{"compound": "AuGaBi2", "space_group": "P4/mmm", "method": "DFT (PBEsol)", "ρ_calc [g/cc]": 11.99, "mean nearest-neighbor separation [Å]": 3.139, "lattice parameter along the a axis [Å]": 4.983, "unit-cell edge length c [Å]": 3.818, "⟨d⟩ from the Au site to its 12 NNs [Å]": 3.267}
{"compound": "V2AlO4", "space_group": "Fd-3m", "method": "MS2", "calculated band-gap energy [eV]": 0.00}
{"compound": "Cr1 Cs2 S2", "space_group": "Ibam", "method": "DFT (PBEsol)", "density of electronic states g(E) within roughly 0.2 eV on either side of the Fermi level [states/eV per atom]": 0.518, "electron spin polarization in an energy window around EF [%]": 100, "max. atomic spin moment ms [Bohr magnetons]": 3.409}
{"compound": "Cd1 S1 Se1 Zn1", "space_group": "Pmc2₁", "system": "+2.4% strain along [010], no Poisson relaxation", "method": "PBEsol+D3(BJ)", "calculated minimum direct band gap [eV]": 0.844, "experimental value": "Cd0.5Zn0.5S0.5Se0.5 (wurtzite, P63mc): band gap = 2.43 eV (film, 300 K, optical transmission)"}
{"compound": "TaNbAsP", "space_group": "P3m1", "system": "+2.4% shear strain between [11-20] and [0001]", "method": "DFT (PBE)", "calculated band-gap energy [eV]": 0.00}
{"compound": "Br6 Cs2 Ge1 Pb1", "space_group": "Fm3̄m", "method": "r2SCAN meta-GGA", "volume per atom [Å^3/atom]": 37.7}
{"compound": "Ga1 N2 Y1", "space_group": "P4/mmm", "method": "DFT (PBE)", "frequency of the lowest Γ-point optical mode (negative values denote imaginary frequencies) [cm^-1]": -258.0}
{"compound": "Al1 As2 Ga1", "space_group": "P3m1", "system": "under biaxial strain of +3.6% in the (0001) plane", "method": "DFT (PBE)", "average electron effective mass [m_e]": 0.04}
{"compound": "willemite-II Si₃N₄", "system": "+1% uniaxial strain parallel to [111]", "method": "PET-OMAD-S (machine-learned potential)", "E_strain [meV/atom]": 1.423, "uniaxial stress (tension positive) [GPa]": 4.749}
{"compound": "Cd1 Ge1 O4 Zn1", "space_group": "Imma", "method": "DFT (PBEsol)", "formation enthalpy [eV atom⁻¹]": -1.42}
{"compound": "Fe2SeTe", "space_group": "C222", "method": "DFT (PBEsol)", "ρ_calc [g/cc]": 6.092, "mean nearest-neighbor separation [Å]": 2.372, "lattice parameter along the a axis [Å]": 5.619, "unit cell dimension b [Å]": 5.773, "unit-cell edge length c [Å]": 5.348, "⟨d⟩ from the Fe site to its 4 NNs [Å]": 2.422}
{"compound": "Ge1 S1 Se1", "system": "two-dimensional structure", "method": "r2SCAN meta-GGA", "remark": "doubtful", "VBM depth below vacuum [eV]": 5.97}
{"compound": "Nb1 O6 Sr2 Ti1", "space_group": "P4/mmm", "system": "+1.6% uniaxial strain parallel to [100]", "method": "DFT (PBE)", "volume per atom [Å^3/atom]": 13.0}
{"compound": "CsCl-type LiAu", "space_group": "Pm-3m", "method": "LAK", "remark": "doubtful", "mean Fermi velocity ⟨vF⟩ [10⁵ m/s]": 9.907}
{"compound": "Ge1 Hf1 O8 Si2", "space_group": "Immm", "method": "SevenNet-0 (machine-learned potential)", "remark": "without LO-TO splitting", "ω_max(Γ) [cm^-1]": 922}
{"compound": "CuAl3", "space_group": "Pm-3m", "method": "EAM (force field)", "Voigt–Reuss–Hill shear modulus [GPa]": 39.93, "Young's modulus (Voigt–Reuss–Hill average) [GPa]": 106.2, "E − E(C2/m) [meV/atom]": -2.44, "VRH Poisson's ratio": 0.330, "polycrystalline P-wave velocity [km/s]": 6.383, "transverse acoustic velocity vT in polycrystalline form [km/s]": 3.219}
{"compound": "Al5 As6 Ga1", "space_group": "Cm", "method": "HSE06@PBE", "calculated minimum direct band gap [eV]": 2.202}
{"compound": "Cr2 Mo1 N4 Zr1", "space_group": "P3m1", "method": "DFT (PBEsol)", "remark": "not the ground state", "volume per atom [Å^3/atom]": 9.6}
{"compound": "Hf3Nb2N5", "space_group": "R-3m", "method": "LDA (VWN)", "calculated band-gap energy [eV]": 0.00}
{"compound": "C2 Cr2 Ti1 W1", "space_group": "P4mm", "system": "-1.5% uniaxial strain parallel to [110]", "method": "LAK", "density of electronic states g(E) within roughly 0.2 eV on either side of the Fermi level [states/eV per atom]": 0.561}
{"compound": "As1 Nb3 P3 Ta1", "space_group": "Pmm2", "method": "DFT (PBEsol)", "calculated band-gap energy [eV]": 0.00}
{"compound": "N8 Sc3 V3", "space_group": "P6̄", "method": "PET-OMAD-S (machine-learned potential)", "Voigt–Reuss–Hill shear modulus [GPa]": 10.92, "Young's modulus (Voigt–Reuss–Hill average) [GPa]": 31.82, "elastic tensor component C11 [GPa]": 126.0, "elastic tensor component C12 [GPa]": 124.4, "elastic tensor component C13 [GPa]": 98.20, "elastic tensor component C33 [GPa]": 231.8}
{"compound": "Ge3 Si1", "space_group": "P6₃mc", "system": "under biaxial strain of -2.4% in the (0001) plane", "method": "MACE-MPA-0 (machine-learned potential)", "volume per atom [Å^3/atom]": 21.8}
{"compound": "Co1 Ni6 Pd1", "space_group": "R3̄m", "method": "DFT (PBEsol)", "formation enthalpy [eV atom⁻¹]": 0.13}